crystal; symmetry; system; method; remark; result; experimental value
NaSrYH6; P3, trigonal; -; r²SCAN; -; "shear modulus 33 GPa; Young modulus 78 GPa"; -
Er2RuIr3; P6_3/mmc, hexagonal; -; r²SCAN; -; average volume per atom 17.4 Å³/atom; -
Fe3Cd2; R-3m; -; r²SCAN; -; "max. atomic moment 2.84 μB; magnetization 0.00 T; magnitude of the spin polarization at the Fermi level 0.00 %; energetic preference for ferromagnetism over the lowest-lying alternative ordering -5 meV per magnetic atom"; -
NdMnSi2; Cmcm, orthorhombic; -; r²SCAN; 4f moments left out; magnetic moment per atom 0.00 μB/atom; saturation moment per atom = 1.025 μB (powder, 4.2 K, magnetisation extrapolated to infinite field)
Ti2TaSi2; P4/mbm, tetragonal; double counting: fixed, bands: pbesol, kelvin: 600; PBEsol+DMFT at 600 K with a fixed double counting, paramagnetic; -; "DMFT gap in the paramagnetic phase 0.0 eV; m*/m_band (DMFT) 1.10; linear specific-heat coefficient γ (DMFT, per f.u.) 6.0 mJ/(mol K²); largest long-lived local moment of the paramagnet along a single axis from dynamical mean-field theory 0.10 μB; largest DMFT instantaneous on-site magnetic moment (z component) 1.62 μB"; -
Fe3Sn2; R-3m, rhombohedral; (01-12) slab; PBEsol; -; WF 4.57 eV; -
SrCu2O3; Cmmm, orthorhombic; -; PBEsol+DMFT at 600 K; -; magnetic-ion contribution to the states at the poorer edge of the DMFT gap (0 if there is no gap or a wide band sets it) 62 %; -
Mg2CdZn2Te5; I-4m2, tetragonal; (100) slab; r²SCAN+rVV10; -; surface energy 0.43 J/m^2; -